DFT results

compound  symmetry  system  theory  result  measured
Cu₂GaAlS₄  I-4  -  HSE06  theoretical E_gap 2.61 eV  -
Cu₂ZnGeTe₃S  P1  neutral vacancy on the copper sublattice, Cu-rich  r2SCAN  formation enthalpy 0.19 eV  -
wurtzite magnesium telluride  -  -  the study of doping limits (r²SCAN+rVV10, against HSE06's band edges)  n-type Fermi-level pinning position below the conduction band edge 0.03 eV; p-type Fermi-level pinning energy above the valence-band maximum 0.21 eV; higher of the two doping limits, each measured into the gap from its band edge 0.21 eV  -
Nb₆RuPd (221)  Pm-3  -  r2SCAN  surface formation energy 2.66 J/m²  -
alumotantite (aluminum tantalate)  -  -  r2SCAN  ε∞ 4.50; lowest zone-center optical phonon frequency 89 cm-1; highest optical phonon frequency for q → 0 including the nonanalytic term 869 cm-1  -
Hf₃SnO₈ (021)  P2  -  r2SCAN  surface formation energy 1.61 J/m²  -
Sb(NS₂)₈(AsF₆)₇F₆  C2/m  -  HSE06  theoretical E_gap 3.35 eV  -
LaCoAl₄  Pmma  compare: mixture  PBEsol  V_PBEsol 17.73 Å³/atom; PBEsol formation energy -0.519 eV per atom  volume = 18.40 Å³/atom (diffraction)